Simulation summary

compound  symmetry  system  functional  remark  result  measured
CaPbTe2  #166  -  HSE06  -  computed band gap 2.04 eV  -
Sc2Fe3Co  P4332  -  r2SCAN  -  volume 14.5 Å³ per atom  -
CoCuPt2  #123  -  r2SCAN  -  bulk modulus 213 GPa  -
As4CsIr3Ru(100) surface  #28  -  r2SCAN  -  work function 2.00 eV  -
Zr11SnN16  Pm  -  r2SCAN  -  formation energy -1.62 eV per atom  -
half-Heusler HfIrSb  -  -  r2SCAN+rVV10  -  density 13.23 g/cm³; energy above competing phases -269 meV/atom; cohesive energy 6.72 eV/atom  -
In2N12Sn5Zn5(230) surface  #7  -  r2SCAN+rVV10  may be polar  surface energy 1.75 J/m²  -
Br3La8Ni26  #10  -  r2SCAN  -  bulk modulus 66 GPa  -
As8Sn2Sr4Th3  #164  -  HSEsol  -  formation energy -1.26 eV per atom  -
KBa3ZnTa3N8  P21/c  -  r2SCAN  -  volume 18.1 Å³ per atom  -
YOBr (yttrium oxybromide)  #129  -  an estimate of Ce³⁺'s light (r2SCAN+U ΔSCF and a learned potential's force constants, scaled to measurement)  -  estimated energy of Ce³⁺'s 5d-4f emission 3.26 eV  -
AlNOZn  #14  -  r2SCAN  -  bulk modulus 167 GPa  -
Ba20OTe19  P-1  -  r2SCAN+rVV10  -  Young's modulus 44 GPa  -
Ca3Dy2O6  #12  -  HSE06  4f levels left out  computed band gap 5.47 eV  -
AgCd2GaS2Se2(010) surface  #8  -  r2SCAN  on (010), C next to Ga, H to S  energy of CH4's fragments side by side in r2SCAN 0.36 eV  -
As4HgIn4Se  #160  -  derived from HSE06, and from the study of doping limits (r2SCAN+rVV10, against HSE06's band edges)  -  span between the two doping limits 0.23 eV  -
Cs2Sr3Ti4O11F2  Amm2  (010) surface  r2SCAN+rVV10  -  surface energy 1.02 J/m²  -
Mg5O7Zn2  #166  -  DD-r2SCANH with spin-orbit coupling  -  excess of the least direct gap over the band gap by DD-r2SCANH 0.00 eV  -
PbS (lead(II) sulfide)  #63  -  optB86b-vdW  -  volume 25.9 Å³ per atom  PbS (Fm-3m): volume 25.91 Å³/atom (150 K, diffraction)
ScVO4  C2/m  -  r2SCAN  -  density 3.34 g/cm³; energy above competing phases 20 meV/atom; cohesive energy 6.46 eV/atom  ScVO4 (I41/amd): density 3600 kg/m³
MgCO3 (magnesium carbonate)  #62  -  r2SCAN+rVV10  -  volume 9.4 Å³ per atom  MgCO3 (R-3c): volume 9.30 Å³/atom (diffraction)
AgBaLuTe3  #63  -  r2SCAN+rVV10  -  net magnetic moment 0.00 μB per atom  -
Nb3W5  #229  -  r2SCAN  -  volume 16.5 Å³ per atom  -
Al2CaIr2(102) surface  #139  -  r2SCAN  -  surface energy 1.46 J/m²  -